First-principles data

Task: estimate the PBE result for monoclinic SnPbSi₄Ge₆ (Cm).
Answer: heat of formation 0.10 eV atom⁻¹

Task: estimate the PBEsol result for InGaSc2O6 (R3).
Answer: heat of formation -2.68 eV atom⁻¹

Q: What does PBEsol give for monoclinic SnGe₂ (C2/m)?
A: The unit-cell edge length a is 13.95 Å, the length of lattice vector b is 4.217 Å, the unit-cell edge length c is 5.983 Å, the density is 5.504 g/cm^3, the average nearest-neighbour interatomic distance is 2.519 Å and the β (conventional cell) is 115.1 deg.

Q: What does PBEsol give for a neutral tantalum vacancy (V_Ta) in orthorhombic TaWN₂ (Pmm2) (simulation box of 32 atoms)?
A: The DOS within ~0.4 eV of E_F is 0.271 states/eV per atom.

Task: estimate the LDA result for monoclinic InGaAlBN₄ (Pm) (remark: doubtful: it includes the strain energy of another functional's geometry).
Answer: heat of formation -0.76 eV atom⁻¹

Q: What does rev-vdW-DF2 give for niobium on the zirconium site (Nb_Zr) in monoclinic ZrSi₂ (zirconium disilicide) (C2/c) (site fraction 1/10)?
A: The DOS within ~0.4 eV of E_F is 0.291 states/eV per atom.

Q: What does PBEsol give for monoclinic Si₂GeO₆ (C2)?
A: The density is 3.170 g/cm^3, the average nearest-neighbour interatomic distance is 1.639 Å, the unit-cell edge length a is 8.666 Å, the length of lattice vector b is 4.932 Å, the unit-cell edge length c is 5.511 Å and the β (conventional cell) is 90.65 deg.

Q: What does LDA give for CuCoAl2 (P4/mmm)?
A: The volume per atom is 11.7 Å3/atom.

Task: estimate the PBE+D3(BJ) result for an isolated sheet of rhombohedral MnBi₂Se₂Te₂ (R3m) (1 monolayer) (remark: doubtful).
Answer: E_vac − E_VBM 4.52 eV

Task: estimate the rev-vdW-DF2 result for a neutral aluminum vacancy (V_Al) in triclinic ordered In₀.₅Ga₀.₂₅Al₀.₂₅Sb (P1) (simulation box of 32 atoms) (remark: doubtful).
Answer: net spin magnetic moment per cell 0.007 μB and highest spin moment of any atom 0.001 μB

Q: What does PBEsol give for a (001) film of CsI (about 8 Å thick, with K for the outermost Cs)?
A: The electron affinity is 1.97 eV.

Q: What does PBEsol give for cubic ordered CsCd₀.₅Hg₀.₅Br₃ (Fm3̄m)?
A: The density is 5.237 g/cm^3, the average nearest-neighbour interatomic distance is 2.973 Å, the unit-cell edge length a is 11.03 Å, the average distance from Cd to its 6 nearest neighbors is 2.735 Å and the average distance from Hg to its 6 nearest neighbors is 2.780 Å.

Task: estimate the PBE result for a neutral titanium vacancy (V_Ti) in monoclinic ordered Hf₀.₅Ti₀.₅O₂ (P2₁/m) (simulation box of 24 atoms).
Answer: computed widest gap in the density of states around E_F 2.017 eV and computed occupied-unoccupied gap 0.811 eV
In the lab, Hf0.5Ti0.5O2 (orthorhombic, Pbcn) shows an optical gap of 3.42 eV (film, annealed, indirect allowed transition, XPS Hf:Ti 0.38:0.62, optical absorption).

Q: What does PBEsol give for a (112̄0)-oriented surface of trigonal In₃GaN₃As (P3m1) (3.6 Å slab)?
A: The average nearest-neighbour interatomic distance is 2.044 Å, the slab thickness d between the centres of the outermost atoms is 3.261 Å and the minimum distance between any two atoms is 1.839 Å.

Q: What does PBE give for trigonal CoCu (P3̄m1) (remark: without LO-TO splitting)?
A: The highest-frequency Γ mode without LO–TO splitting is 302 cm⁻¹.

Q: What does PBEsol give for the (100) surface of SrCu2O3 (Cmmm) (7.8 Å film)?
A: The specific surface energy is 0.89 J/m2.

Q: What does LDA give for WMoS3Te (P3m1)?
A: The computed widest gap in the density of states around E_F is 0.234 eV and the computed occupied-unoccupied gap is 0.234 eV.

Q: What does r²SCAN give for the (11-20) surface of MnNiSeTe (P3m1) (7.8 Å film) (remark: doubtful)?
A: The magnetic moment per atom is 0.76 μB/atom.

Task: estimate the PBEsol result for a (1 0 0)-oriented surface of D022 vanadium trialuminide (9.4 Å slab) (remark: doubtful: it includes the strain energy of another functional's geometry).
Answer: specific surface energy 2.08 J/m2

Q: What does GFN1-xTB (tight binding) give for trigonal Si₆SnGe₅ (P31m)?
A: The arithmetic mean of the Voigt and Reuss shear moduli is 36.60 GPa, the VRH Young's modulus is 94.75 GPa, the highest zone-center phonon frequency of the computed cell is 354.8 cm⁻¹, the formation energy referenced to the P63mc phases of SiSn and SiGe is -72.42 meV/atom, the ν (Hill average) is 0.294 and the empirically estimated Vickers hardness is 5.527 GPa.

Task: estimate the PBEsol result for sellaite (magnesium fluoride).
Answer: volume per atom 10.9 Å3/atom
As measured, it has a volume of 10.88 Å³/atom (diffraction).

Task: estimate the PBE result for a (112̄0)-oriented surface of trigonal InGaAlAs₃ (P3m1) (6.2 Å slab).
Answer: average nearest-neighbour interatomic distance 2.507 Å, slab thickness d between the centres of the outermost atoms 4.921 Å and minimum distance between any two atoms 2.453 Å

Q: What does optB88-vdW give for a neutral carbon interstitial defect (Cᵢ) in MAX-phase Ti₂AlN (simulation box of 32 atoms)?
A: The DOS within ~0.4 eV of E_F is 0.489 states/eV per atom.

Task: estimate the LDA result for a (1 0 0)-oriented surface of orthorhombic LiSbF₂Br₂ (Pmn2₁) (7.8 Å slab).
Answer: E_vac − E_VBM 6.91 eV

Task: estimate the PW91 result for a (1 0 0)-oriented surface of orthorhombic WOS (Cmmm) (13.8 Å slab).
Answer: DOS within ~0.2 eV of E_F 0.623 states/eV per atom

Q: What does PBE give for an isolated sheet of ordered WTe₀.₇₅Se₁.₂₅ (remark: doubtful: it includes the strain energy of another functional's geometry)?
A: The heat of formation is -0.36 eV atom⁻¹.

Task: estimate the HSE06@PBE result for a (112̄0)-oriented surface of rhombohedral ordered Cd₀.₅Mg₀.₅S₀.₅Se₀.₅ (R3m) (4.2 Å slab).
Answer: E_vac − E_VBM 6.91 eV

Task: estimate the LDA result for a (1 0 0)-oriented surface of orthorhombic Pd₂InAs (Pmn2₁) (3.5 Å slab).
Answer: average nearest-neighbour interatomic distance 2.480 Å, slab thickness d between the centres of the outermost atoms 2.689 Å and minimum distance between any two atoms 2.422 Å

Task: estimate the HSE06@PBE result for a (1 1 0)-oriented surface of silver indium telluride chalcopyrite (4.5 Å slab).
Answer: electron affinity 3.51 eV

Q: What does HSEsol give for the (10-10) surface of lonsdaleite (C) (P63/mmc) (4.3 Å film, hydrogen-capped)?
A: The computed lowest direct band-gap energy E_dir is 3.422 eV.
Measurements on bulk C (diamond, Fd-3m) find a smallest direct gap of 7.3 eV (Γ25'v to Γ15c).

Q: What does PW91 give for a (1 1 0)-oriented surface of tetragonal TiRuO₄ (I4₁md) (9.3 Å slab)?
A: The work function Φ is 6.51 eV.

Q: What does PBE give for an isolated sheet of 1T-platinum diselenide (P3̄m1) (1 monolayer)?
A: The E_vac − E_VBM is 5.65 eV.